Computed values

Q: What does DFT-PBEsol give for BaPdTe (space group I41md)?
A: The cell length a is 4.592 Å, the lattice parameter c is 16.12 Å, the ρ is 7.259 g/cm3, the mean nearest-neighbour distance is 2.944 Å and the mean bond length at the Pd site for 3-fold coordination is 2.669 Å.

Q: What does optB88-vdW give for Fe2CoPtNi2 (space group P4mm)?
A: The average DOS within approximately ±0.2 eV of the Fermi level is 0.987 states/eV per atom, the spin polarization near the Fermi level is -61.41 % and the maximum site-projected spin moment is 2.662 μB.

Q: What does CAM-B3LYP give for B7N5P2 (space group I-4m2) (at a pressure of 5 GPa) (remark: doubtful: the k-mesh, or the interpolation on it, may be too coarse)?
A: The calculated energy gap is 6.9 eV.

Task: estimate the PET-OMat-S (machine-learned potential) result for Zn6S3Se2Te (space group P-4m2) (remark: without LO-TO splitting).
Answer: highest phonon wavenumber at q = 0 (without LO–TO splitting) 300 1/cm

Q: What does DFT (r2SCAN) give for Ti2NbNi (space group P4/mmm)?
A: The average DOS within approximately ±0.2 eV of the Fermi level is 1.069 states/eV per atom, the mean magnitude of the group velocity on the Fermi surface is 3.070 10⁵ m/s, the intraband plasma frequency ωp (isotropic average) is 5.165 eV, the unscreened plasma energy in the basal plane is 5.804 eV, the c-axis Drude plasma frequency is 3.555 eV and the orientationally averaged ρλ figure of merit is 7.408 10⁻¹⁶ Ω m².

Task: estimate the DFT (r2SCAN) result for tungsten phosphide (WP) (space group P63/mmc) (starting from the NiAs-type structure).
Answer: in-plane ρλ product 13.47 10⁻¹⁶ Ω m², (ρλ)_c 7.130 10⁻¹⁶ Ω m² and relative energy vs. the Pnma polymorph 46.55 meV/atom

Q: What does PET-MAD-S 1.6 (machine-learned potential) give for KLaIn2I5Cl (space group P1)?
A: The enthalpy of formation is -1.5 eV atom⁻¹.

Task: estimate the PET-OMAD-S (machine-learned potential) result for zincblende boron phosphide (uniaxial ε_[001] = -3.6%, ε⊥ = 0).
Answer: E_strain 14.21 meV/atom and σ_uniaxial (tensile > 0) -11.08 GPa

Q: What does WC give for In2GaP2Bi (space group Cm)?
A: The average DOS within approximately ±0.2 eV of the Fermi level is 0.060 states/eV per atom.

Task: estimate the DFT (r2SCAN) result for SrZn2Ge2 (space group C2/m) (remark: doubtful).
Answer: λ 0.167 and mean free path of electrons at room temperature 18.08 nm

Task: estimate the RPA@r2SCAN result for Li5Pt (space group P-62m).
Answer: enthalpy of formation -0.3 eV atom⁻¹

Task: estimate the DFT (LDA) result for Hf2SSe2Te (space group P3m1).
Answer: volume 24 Å3/atom

Q: What does HSE12s give for Al5PAs2Sb2 (space group Imm2) (remark: without LO-TO splitting)?
A: The highest phonon wavenumber at q = 0 (without LO–TO splitting) is 418 1/cm.

Q: What does BEEF-vdW give for YZn3Al2 (space group P6/mmm)?
A: The average DOS within approximately ±0.2 eV of the Fermi level is 0.539 states/eV per atom.

Task: estimate the BEEF-vdW result for LaAl (space group P63/mmc).
Answer: calculated energy gap 0.0 eV
As measured, LaAl (Cmcm) has a band gap of 0 eV (a metal, no gap).

Q: What does revPBE0 give for MgZnO2 (space group P4/nmm) (at a pressure of 1.5 GPa)?
A: The calculated minimum direct band gap is 5.586 eV.
Experimentally, MgZnO2 (alloy, P63mc) has a band gap of 4.5 eV (film).